First-principles data

r²SCAN+D3(BJ) gives tetragonal Cu₂V₃ in I4/mmm (under 3 GPa) a density of states N(E) averaged over approximately EF ± 0.2 eV of 0.675 states/eV per atom.
GAM predicts that tetragonal Ag₄Te₄Ti in I4̄2m has a θD from the mean sound velocity of 137.0 K.
rVV10 gives W3MoS2Se6 in Pmm2 an E_f of -0.6 eV/atom.
PET-OMat-S (machine-learned potential) gives cubic AuHfNi₄ in F4̄3m a polycrystalline longitudinal sound velocity of 4.897 km/s, a transverse acoustic velocity vT in polycrystalline form of 2.626 km/s and a θD from the mean sound velocity of 370.4 K.
PBEsol gives trigonal Al₂BP₃ in P3m1 (under 4.5 GPa) a volume of 17 Å³/atom.
N12 gives monoclinic Cs₂I₅In₂K in C2/m an average electron effective mass of 0.86 m0.
PET-MAD-S 1.6 (machine-learned potential) predicts that hexagonal NW₂ in P6₃/mmc has a lowest zone-center optical phonon frequency (negative if imaginary) of 88.82 cm⁻¹.
SevenNet-l3i5 (machine-learned potential) gives PdCu2Al3 in P4/mmm a lowest zone-center optical phonon frequency (negative if imaginary) of 71.78 cm⁻¹.
PBEsol gives monoclinic Br₂CoF₂K₂ in C2/m ((001) plane strained biaxially by +2%, remaining dimensions unchanged) a largest atomic spin magnetic moment of 2.440 μB and an average in-plane stress (tensile positive) of 1.159 GPa.
r2SCAN predicts that tetragonal ordered Mg₀.₂Cd₀.₈O in I4̄ (-2.25% [001] uniaxial strain, lateral dimensions fixed) has a strain energy of 3.054 meV atom⁻¹ and a uniaxial stress (tension positive) of -2.863 GPa.
r2SCAN gives monoclinic Al₂AsB₄P₅ in Cm a volume of 15 Å³/atom.
SCAN gives tetragonal HfNi₂Si₂ in I4/mmm a density of states N(E) averaged over approximately EF ± 0.2 eV of 0.496 states/eV per atom.
r²SCAN+rVV10+SOC predicts that tetragonal As₄BeCdSn₂ in I4̄ has an E_f of -0.2 eV/atom.
v2-sregTM predicts that HfTi4S4Se6 in P3m1 has a density of states N(E) averaged over approximately EF ± 0.4 eV of 0.318 states/eV per atom.
HISS+SOC predicts that orthorhombic PbS₂Se₂Sn₃ in Cmmm (remark: doubtful: the cell and its end members may not have kept one structure) has an excess enthalpy over a mechanical mixture of Cmmm PbSn₃Se₄ and Cmmm PbSn₃S₄ of 16.84 meV atom⁻¹.
TM gives BaSr2Sc4O9 in R-3m a mh* (harmonic average over directions) of 1.297 m0.
r2SCAN gives tetragonal AuTi₄Zn in P4/mmm an E_f of -0.3 eV/atom.
r2SCAN gives monoclinic PbPdPt in C2/m a computed band-gap energy of 0.0 eV.
r2SCAN predicts that K3TeF in Pm-3m has an a-axis lattice constant of 5.256 Å, a theoretical density of 3.018 g/cm3, a nearest-neighbor distance averaged over all atoms of 2.846 Å and a mean bond length at the K site for 2-fold coordination of 2.628 Å. Measurements on K3TeF (Pm-3m) find a = 5.255 Å (powder X-ray diffraction).
r2SCAN gives cubic Ag₅Sc in F4̄3m a density of states N(E) averaged over approximately EF ± 0.2 eV of 0.607 states/eV per atom.
PBEsol predicts that monoclinic GeP₆Si₂Zn₃ in C2 (remark: doubtful) has an ε(0) of 13.
r2SCAN gives triclinic AlAs₆B₂GaIn₂ in P1 a volume of 21 Å³/atom.
r²SCAN+D4 predicts that orthorhombic Cd₂Mg₂S₃Se in Pmm2 (under 3 GPa) has a volume of 23 Å³/atom.
vdW-DF3-opt1 gives zinc-blende SZn in F4̄3m a volume of 19 Å³/atom. As measured, SZn (F-43m) has a volume of 19.78 Å³/atom (diffraction).